DFT results

With r2SCAN meta-GGA, we obtain for monoclinic Hf1 In1 N3 Zn1 (Cc, no. 9) an enthalpy of formation of -0.75 eV per atom.
Calculations on triclinic B1 Be1 O6 Si1 Y1 (P-1, no. 2) with r2SCAN meta-GGA yield an enthalpy of formation of -3.08 eV per atom.
With r2SCAN+rVV10, we obtain for monoclinic As3 Au3 Cu1 Nb1 (Cm, no. 8) an enthalpy of formation of -0.21 eV per atom.
With r2SCAN meta-GGA, we obtain for Ba3ZrO5 (P-4n2) an enthalpy of formation of -3.23 eV per atom.
Calculations on triclinic O5 Y4 (P-1, no. 2) with r2SCAN meta-GGA yield an enthalpy of formation of -3.53 eV per atom.
Calculations on monoclinic Co1 F4 Se2 Y2 (Cm, no. 8) with r2SCAN+rVV10 yield an enthalpy of formation of -3.13 eV per atom.
Calculations on orthorhombic Cu2 Se3 (Pmn2_1, no. 31) with r2SCAN+rVV10 yield an enthalpy of formation of -0.14 eV per atom.
With HSE06 hybrid DFT, we obtain for orthorhombic O4 Th1 V1 (Cmc2_1, no. 36) an enthalpy of formation of -3.24 eV per atom.
Calculations on hexagonal Hf4 Mn5 Mo3 (P-6m2, no. 187) with r2SCAN meta-GGA yield an enthalpy of formation of -0.17 eV per atom.
With r2SCAN meta-GGA, we obtain for orthorhombic K2 P2 Si1 (Ibam, no. 72) an enthalpy of formation of -0.62 eV per atom.
With r2SCAN+rVV10, we obtain for tetragonal sulfur tetrafluoride (SF4) (P-42_1m, no. 113) (nonmagnetic calculation) an enthalpy of formation of -1.77 eV per atom.
With r2SCAN+U, we obtain for PbLa2ThW4O14 (C2/m) an enthalpy of formation of -2.67 eV per atom.
Calculations on monoclinic Ga1 N6 Ta3 (Cm, no. 8) with r2SCAN meta-GGA yield an enthalpy of formation of -0.98 eV per atom.
Calculations on tetragonal H2 N2 O4 Si3 (I-42m, no. 121) with r2SCAN+rVV10 yield an enthalpy of formation of -2.02 eV per atom.
Calculations on monoclinic Co2 O8 Zn5 (Cm, no. 8) with r2SCAN+U yield an enthalpy of formation of -1.46 eV per atom.
With r2SCAN+rVV10, we obtain for monoclinic Al1 Ru3 Sb4 (Pm, no. 6) an enthalpy of formation of -0.30 eV per atom.
With r2SCAN+rVV10, we obtain for trigonal As4 Ge3 Mg1 Ni1 (P3m1, no. 156) an enthalpy of formation of -0.07 eV per atom.
With r2SCAN+U+rVV10, we obtain for rhombohedral Cu2 Fe1 Ga1 O7 Rh2 (R3m, no. 160) an enthalpy of formation of -1.22 eV per atom.
With r2SCAN meta-GGA, we obtain for rhombohedral Au2 C9 Ta11 (R-3m, no. 166) an enthalpy of formation of -0.62 eV per atom.
When V2O5 (Pmmn) is measured, the formation enthalpy is -373 kcal/mol (298 K). With r2SCAN meta-GGA, we obtain for monoclinic vanadium pentoxide (V2O5) (Cc, no. 9) an enthalpy of formation of -2.48 eV per atom.
Calculations on tetragonal zinc indium sulfide (ZnIn2S4) (I-4, no. 82) with r2SCAN meta-GGA yield an enthalpy of formation of -0.82 eV per atom.
Calculations on PbAuScO5 (P212121) (no spin) with r2SCAN+rVV10 yield an enthalpy of formation of -1.68 eV per atom.
With r2SCAN meta-GGA, we obtain for hexagonal C1 Hf2 Ta1 (P6_3/mmc, no. 194) an enthalpy of formation of -0.47 eV per atom.
With r2SCAN meta-GGA, we obtain for cubic ordered MnNiSb0.25As0.75 (P-43m, no. 215) an enthalpy of formation of -0.39 eV per atom.
With r2SCAN meta-GGA, we obtain for RbTiCdAs2 (Pbcm) an enthalpy of formation of -0.65 eV per atom.
With r2SCAN meta-GGA, we obtain for trigonal Co5 Ni1 (P-3m1, no. 164) an enthalpy of formation of 0.01 eV per atom.
With r2SCAN+U, we obtain for Cu2FeF6 (C2/c) an enthalpy of formation of -2.03 eV per atom.
Measurements on Li2Se (Fm-3m) find a formation enthalpy of -425.8 kJ/mol (electrochemistry and calorimetry). Calculations on Li2Se (I41md) with r2SCAN meta-GGA yield an enthalpy of formation of -1.25 eV per atom.
With r2SCAN meta-GGA, we obtain for Ni4Pd4Ag (I4/mmm) an enthalpy of formation of 0.01 eV per atom.
With r2SCAN+U+rVV10, we obtain for monoclinic C2 Cu1 Fe1 O6 (P2_1, no. 4) an enthalpy of formation of -1.35 eV per atom.
Calculations on tetragonal As1 Ba2 F1 O4 (I-42d, no. 122) with r2SCAN meta-GGA yield an enthalpy of formation of -2.78 eV per atom.
Calculations on tetragonal Co1 Nb1 Pd4 (P4/nmm, no. 129) with r2SCAN meta-GGA yield an enthalpy of formation of -0.25 eV per atom.